First-principles data

AgLuFr₂Br₆ [No. 225], -1.5% [110] uniaxial strain
functional: rVV10
computed electronic band gap: 2.7 eV

SnCGeSi5 [Pmm2]
functional: PET-OMat-S (machine-learned potential)
cell volume per atom: 19 Å³/atom

Sn₄NiCo₂ [No. 166]
functional: DFT-r2SCAN
computed electronic band gap: 0.0 eV

Sr2IrCuN2 [Pmmm], on the lattice of Ca2IrCuN2
functional: DFT-r2SCAN
remark: without LO-TO splitting
top zone-centre optical mode: 938 cm-1

Mn₂B [No. 140], ε_biax = +1% in the (100) plane
functional: DFT-r2SCAN
lowest zone-center optical phonon frequency (negative if imaginary): 215.6 cm-1

rutile TiO2 [P42/mnm]
functional: GFN1-xTB (tight binding)
remark: without LO-TO splitting
top zone-centre optical mode: 668 cm-1
observed: highest zone-centre phonon = 826 cm⁻¹ (rutile, single crystal, B2g mode)

NiPb₂N₂ [No. 69]
functional: SevenNet-l3i5 (machine-learned potential)
cell volume per atom: 18 Å³/atom

beta-PbO₂
functional: r²SCAN+SOC
cell volume per atom: 14 Å³/atom
observed: volume = 13.87 Å³/atom (diffraction)